According to r2SCAN, interstitial O in Nb3Os in Fm-3m has a binding energy of a single interstitial O atom of 1.59 eV, an effective volume of one added oxygen atom of 9.0 Å³ and a change in total magnetization of the cell upon insertion of one O atom of 0.00 μ_B.
According to r2SCAN+rVV10, the (110) surface of CuBS2 in I-42d has an E<sub>surf</sub> of 0.6 J/m2.
At the HSE06 level, In2O3 in Pbcn shows a computed minimum direct energy gap of 2.48 eV. As measured, In2O3 (bixbyite, Ia-3) has a band gap of 2.9 eV.
At the DD-r2SCANH with spin-orbit coupling level, tetragonal BiPO<sub>4</sub> in I4<sub>1</sub>/amd, #141 shows a computed energy band gap of 6.0 eV. In experiments on BiPO4 (P21/c), the band gap is 3.92 eV (powder, diffuse reflectance).
At the r2SCAN level, tetragonal HfPd<sub>2</sub>Zn in I4/mmm, #139 shows an energy relative to competing phases of -1 meV/atom and a density of states at the Fermi level of 0.27 per eV per atom.
At the r2SCAN level, Lu6WO12 in R-3 shows a heat of formation of -3.6 eV atom⁻¹.
According to VASP (PBEsol with hybrid band edges), SnSe with 10^18.56 sodium dopant atoms per cubic centimetre, synthesized at 300 °C with the anion share set to 1 has a decimal logarithm of the hole number density per cubic centimetre of 18.57 and a dopant supersaturation of -0.203 eV.
At the r2SCAN+rVV10 level, tetragonal LaSbOSe<sub>2</sub> in P4/nmm, #129 shows a volume of 24 Å³ per atom.
At the VASP (PBEsol) level, CuGaS<sub>2</sub> (dopant: Zn, doping density: 10^18/cm³, growth: 400 °C at anion share 1 and Cu share 1) shows an acceptor ionization energy of 0.0851 eV and a dopant supersaturation of -0.360 eV.
According to effective-mass theory with HSE06 parameters and dopant level, in ionisation statistics, Si with 3×10¹⁴ cm⁻³ B at +0.6% strain has a freezeout temperature of 58.2 K.
At the r2SCAN level, tetragonal BaSc<sub>4</sub>Au<sub>3</sub>Sb in P4/nmm, #129 shows a computed energy band gap of 0.0 eV.
According to r2SCAN, monoclinic La<sub>2</sub>PdAu in P2<sub>1</sub>/m, #11 has a crystallographic density D<sub>x</sub> of 9.05 g/cc, an energy relative to competing phases of 6 meV/atom, an E<sub>coh</sub> of 4.70 eV atom⁻¹ and a density of states at the Fermi level of 0.87 per eV per atom.
According to r2SCAN, the (10-14) rhombohedral Cu<sub>3</sub>Ga<sub>4</sub>Al surface in R-3m, #166 has a vacuum work function of 4.3 eV.
At the HSE06 level, cubic Mg<sub>8</sub>Os<sub>3</sub>SnH<sub>18</sub> in Pm-3m, #221 shows a computed energy band gap of 3.0 eV.
At the r2SCAN level, triclinic YSiAs<sub>2</sub>F<sub>13</sub> in P1, #1 shows a computed energy band gap of 5.9 eV.
At the PBEsol level, Th3Ir3Sn2Ge in Amm2 shows a net magnetization of 0.0 μ_B/atom.
At the r2SCAN level, ScNiSi2 in Cmcm shows a net magnetization of 0.0 μ_B/atom.
According to r2SCAN+rVV10, orthorhombic HoScBr<sub>2</sub>Cl<sub>4</sub> in F222, #22 (remark: 4f levels left out) has a computed minimum direct energy gap of 3.58 eV.
According to r2SCAN, the (01-11) trigonal Si<sub>4</sub>BC<sub>4</sub>P surface in P3m1, #156 (remark: may be polar) has an E<sub>surf</sub> of 3.0 J/m2.
At the PET-MAD level, the (0001) rhombohedral Li<sub>3</sub>Ba<sub>3</sub>Cu<sub>2</sub>P<sub>2</sub> surface in R3m, #160 shows a transition-state energy for N<sub>2</sub> dissociation (MLIP energies and geometries) of 1.23 eV, a machine learning force field (MLFF) energy of nondissociative N<sub>2</sub> adsorption at MLFF-relaxed geometries of -0.52 eV and an E<sub>ads</sub>(dissociated N<sub>2</sub>, adjacent fragments, MLIP//MLIP) of 0.95 eV.
At the r2SCAN level, orthorhombic Pd<sub>2</sub>PtZn<sub>3</sub> in Cmmm, #65 shows a net magnetization of 0.0 μ_B/atom.
At the band alignment in G0W0 (on r2SCAN's bands) level, the (10-10) ZnO surface shows an ionisation energy of the most stable surface (G₀W₀) of 7.53 eV and an electron affinity from one-shot GW of 4.63 eV. Measurements on it find an ionisation energy of 7.82 eV ((10-10) face) and an electron affinity of 4.6 eV (single crystal, (10-10) face, sputtered and annealed, extrapolated to time zero after annealing, ARUPS).
At the r2SCAN level, trigonal KAlMo<sub>2</sub>O<sub>8</sub> in P-3m1, #164 shows a heat of formation of -2.4 eV atom⁻¹.
At the r2SCAN level, tetragonal ScOsSi in P4/nmm, #129 shows a heat of formation of -0.7 eV atom⁻¹.
At the r2SCAN level, Pt2In3 in P63/mmc shows a net magnetization of 0.0 μ_B/atom.
According to r2SCAN+rVV10, the (001) orthorhombic TlOBr surface in Pmmn, #59 has a CBM depth below vacuum (semi-local functional) of 6.26 eV and a semilocal IP of 7.36 eV.
At the r2SCAN level, the (011) surface of CaAu12Pb3Bi2 in Imm2 shows an E<sub>surf</sub> of 0.6 J/m2.
According to r2SCAN, spinel Y<sub>2</sub>MgTe<sub>4</sub> has a net magnetization of 0.0 μ_B/atom.
According to r2SCAN+rVV10, SrY4Pt4Au in Cmcm has a heat of formation of -1.2 eV atom⁻¹.
According to r2SCAN, tetragonal Rb<sub>3</sub>W<sub>2</sub>Co<sub>4</sub>As<sub>6</sub> in I4/mmm, #139 has a volume of 21 Å³ per atom.
According to r2SCAN, LaErAl4 in P-3m1 has a crystallographic density D<sub>x</sub> of 5.45 g/cc, an energy relative to competing phases of 25 meV/atom and a density of states at the Fermi level of 0.54 per eV per atom.
According to r2SCAN+rVV10, orthorhombic CaThIr in Cmcm, #63 has a heat of formation of -0.6 eV atom⁻¹.